DFT results

DFT-r2SCAN predicts that hcp Hf (space group P63/mmc) (at 600 K) has a frequency at 50% cumulative lattice thermal conductivity of 93 cm^-1 and a frequency at 90% cumulative lattice thermal conductivity of 122 cm^-1.

DFT-r2SCAN predicts that Ag2ScGaS4 (space group I-4) (remark: without LO-TO splitting) has a top zone-centre optical mode of 361 cm^-1.

DFT-HSE06 gives NiTiF6 (space group R-3) a high-frequency dielectric constant ε∞ of 2.49, a refraction index of 1.58, a birefringence magnitude of 0.017, a normal-incidence reflectivity from ε∞ of 0.050 and an optical polarizability of 8.00 Å³ per formula unit.

r2SCAN with spin–orbit coupling predicts that free carriers (electrons) in ThAs2 (space group Pnma) (remark: The undoped crystal's own electrons and holes change the coefficient by 10 μV/K or more up to 10²⁰ per cm³ at 300 K, up to 10²⁰ at 600 K and up to 10²⁰ at 900 K, and the second set's often at heavier doping and lower temperature too. Those values, of which some even have their sign reversed, hang on the overlap, and on giving electrons and holes the same relaxation time. r2SCAN can close a real gap. HSE06 gives these bands no gap) has a peak thermoelectric power factor per relaxation time at 300 K of 4.7 ×10¹⁰ W/(m K² s), a peak thermoelectric power factor per relaxation time at 600 K of 13 ×10¹⁰ W/(m K² s) and a peak thermoelectric power factor per relaxation time at 900 K of 20 ×10¹⁰ W/(m K² s).

r2SCAN+U and HSE06 gives FeScIn2O6 (space group R3) an elastic constant C15 of 5.2 GPa.

r2SCAN and r2SCAN+rVV10 gives InSe3 (space group P1) an index of refraction (polarization at polar angle 63° from z, azimuth 119° from x) of 2.730, an index of refraction (polarization at polar angle 82° from z, azimuth −147° from x) of 2.889 and an index of refraction (polarization at polar angle 28° from z, azimuth −42° from x) of 3.132.

r2SCAN and r2SCAN+rVV10 predicts that Ba3As14 (space group P21/c) has a high-frequency dielectric constant ε∞ of 9.58, a phonon contribution to the static permittivity of 5.57, a refraction index of 3.09, a birefringence magnitude of 0.243, a normal-incidence reflectivity from ε∞ of 0.262 and an optical polarizability of 83.7 Å³ per formula unit.

r2SCAN+rVV10 and r2SCAN gives Sr4SbAsO (space group I4mm) (remark: signs depend on the cell's orientation) a piezoelectric charge coefficient d15 of -0.1 pC/N, a piezoelectric charge coefficient d31 of -3.1 pC/N and a piezoelectric charge coefficient d33 of 11.7 pC/N.

r2SCAN+rVV10 predicts that GeAs (space group R3m) (at 600 K) has a lattice thermal conductivity κL in the a direction of 20 W/(m K), a κph ∥ b of 20 W/(m K) and a lattice thermal conductivity along [001] of 1.5 W/(m K).

r2SCAN+rVV10 gives SrYCuTe2Se (space group Cmcm) a root-mean-square displacement of Sr along one axis at 298 K of 0.113 Å, a root-mean-square displacement of Y along one axis at 298 K of 0.093 Å, a root-mean-square displacement of Cu along one axis at 298 K of 0.131 Å, a root-mean-square displacement of Te along one axis at 298 K of 0.095 Å and a root-mean-square displacement of Se along one axis at 298 K of 0.092 Å.

r2SCAN and HSE06 predicts that SrGeRuO6 (space group P-31c) has an ε(0) of 15.3.

DFT-r2SCAN predicts that Y3CuGeS7 (space group P63) has a fixed-lattice dE_CBM/dT at 300 K of -0.47 meV/K, a CBM ZPR (fixed lattice) of -109 meV and a CB edge energy shift ΔEc at 300 K excluding lattice expansion of -197 meV.

r2SCAN with spin–orbit coupling gives electrons in CuSCN (space group P63mc) a thermoelectric power at 900 K and a carrier density of 1e+18 cm⁻³ of -764 μV/K, a thermoelectric power at 900 K and a carrier density of 1e+19 cm⁻³ of -565 μV/K, a thermoelectric power at 900 K and a carrier density of 1e+20 cm⁻³ of -367 μV/K and a thermoelectric power at 900 K and a carrier density of 1e+21 cm⁻³ of -174 μV/K.

DFT-r2SCAN predicts that BaAu2SnSe4 (space group I222) has an index of refraction for a-polarized light of 2.941, a nb of 2.720 and a refractive index for polarisation parallel to the c-axis of 2.507.

HSE06 with spin–orbit coupling gives free carriers (electrons) in Na2AuAs (space group Cmcm) a peak thermoelectric power factor per relaxation time at 300 K of 6.6 ×10¹⁰ W/(m K² s), a peak thermoelectric power factor per relaxation time at 600 K of 19 ×10¹⁰ W/(m K² s) and a peak thermoelectric power factor per relaxation time at 900 K of 35 ×10¹⁰ W/(m K² s).

DFT-r2SCAN gives Na2MgSi5O12 (space group P2/c) an electron Fröhlich parameter αe of 1.98, an e⁻ polaron binding energy of 175 meV, a polaron mass for electrons of 0.65 m_0 and an effective LO phonon energy ħω_LO of 86 meV.

r2SCAN with spin–orbit coupling gives p-type conduction in LaAgO3 (space group Pbcm) (remark: The undoped crystal's own electrons and holes change the coefficient by 10 μV/K or more up to 10¹⁸ per cm³ at 900 K, and the second set's often at heavier doping and lower temperature too. Those values hang on the gap, and on giving electrons and holes the same relaxation time. r2SCAN usually makes a gap too narrow. HSE06 gives these bands a gap of 2.71 eV) a thermoelectric power at 900 K and a carrier density of 1e+18 cm⁻³ of 790 μV/K, a thermoelectric power at 900 K and a carrier density of 1e+19 cm⁻³ of 609 μV/K, a thermoelectric power at 900 K and a carrier density of 1e+20 cm⁻³ of 411 μV/K and a thermoelectric power at 900 K and a carrier density of 1e+21 cm⁻³ of 216 μV/K.

DFT-r2SCAN predicts that Sr3V2H2O5 (space group Immm) has a calculated smallest direct band-gap energy Eg,dir of 0.81 eV.

DFT-r2SCAN gives BaTiN2 (space group P4/nmm) a high-frequency dielectric constant ε∞ of 7.63, a phonon contribution to the static permittivity of 23.5, a refraction index of 2.76, a birefringence magnitude of 0.257, a normal-incidence reflectivity from ε∞ of 0.219 and an optical polarizability of 10.5 Å³ per formula unit.

r2SCAN+rVV10 predicts that Rb3KNa2Bi2 (space group P3m1) (300 K) has a lattice thermal conductivity κL in the a direction of 0.89 W/(m K), a κph ∥ b of 0.89 W/(m K) and a lattice thermal conductivity along [001] of 0.60 W/(m K).

PBEsol with spin–orbit coupling predicts that LaPtGe (space group I41md) has an ωp of 2.9 eV, an rms Fermi velocity of 0.35 ×10⁶ m/s, a sum of the spin-up and spin-down DOS at the Fermi energy of 0.59 per eV per atom, an electron-phonon coupling strength of 0.86, a transport e-ph coupling strength (λtr) of 0.95 and an energy below which phonons contribute 50% of the transport coupling constant λtr of 8.0 meV. Experiment gives it an electron–phonon coupling constant of 0.67 (tetragonal LaPtSi-type, ordered ternary variant of alpha-ThSi2, by McMillan's formula, specific heat and Tc).

r2SCAN with spin–orbit coupling gives electrons in Cu2Al2TeS3 (space group C2) a peak thermoelectric power factor per relaxation time at 300 K of 3.0 ×10¹⁰ W/(m K² s), a peak thermoelectric power factor per relaxation time at 600 K of 10 ×10¹⁰ W/(m K² s) and a peak thermoelectric power factor per relaxation time at 900 K of 20 ×10¹⁰ W/(m K² s).

r2SCAN with spin–orbit coupling gives p-type conduction in Mg2CdZn2Te5 (space group I-4m2) a peak thermoelectric power factor per relaxation time at 300 K of 5.2 ×10¹⁰ W/(m K² s), a peak thermoelectric power factor per relaxation time at 600 K of 14 ×10¹⁰ W/(m K² s) and a peak thermoelectric power factor per relaxation time at 900 K of 23 ×10¹⁰ W/(m K² s).

r2SCAN+rVV10 predicts that MnRuSe2 (space group P-4m2) (at 300 K) (remark: metallic, and in good metals electrons carry most of the heat; the lattice part leaves out scattering by electrons, so may be too high) has a lattice thermal conductivity κL in the a direction of 13 W/(m K), a κph ∥ b of 13 W/(m K) and a lattice thermal conductivity along [001] of 2.1 W/(m K).